Calculated properties

## Li2PbGeS4 [I-4], -3% biaxial strain in the (001) plane
HSE06 results
theoretical band gap: 1.96 eV
measured: unstrained Li2PbGeS4 (I-42m): band gap 2.41 eV

## cubic perovskite PbTiO$_{3}$, at 2.5 GPa
AM05 results
theoretical band gap: 1.65 eV

## Hg2CuTi-type Mn$_{2}$CoGe, +1% uniaxial strain along [001]
SCAN results
remark: doubtful
theoretical band gap: 0.00 eV

## Al1 P1 Se2 Te2, 2D slab
HSEsol results
theoretical band gap: 0.00 eV

## Hf2S3Se [P3m1], +3% biaxial strain in the (0001) plane, other dimensions held
PBE+D3(BJ) results
theoretical band gap: 0.91 eV

## S1 Se2 Sn4 Te1 [Pmm2, no. 25], +2% biaxial strain in the (001) plane, other dimensions held
HSEsol results
remark: doubtful: the step to a band edge, which was taken from another method's bands, may not hold here
theoretical band gap: 0.00 eV

## 1T-TiS2 [P-3m1], -1% biaxial strain in the (0001) plane
GFN1-xTB (tight binding) results
remark: doubtful: it relaxed to a cell whose proportions differ from the given one's by over 8%
theoretical band gap: 0.00 eV
measured: unstrained TiS2 (CdI2 type, P-3m1): band gap 0.3 eV (single crystal)

## Ge1 O8 Si2 Sn1 [Pmmm, no. 47]
PBE results
theoretical band gap: 1.99 eV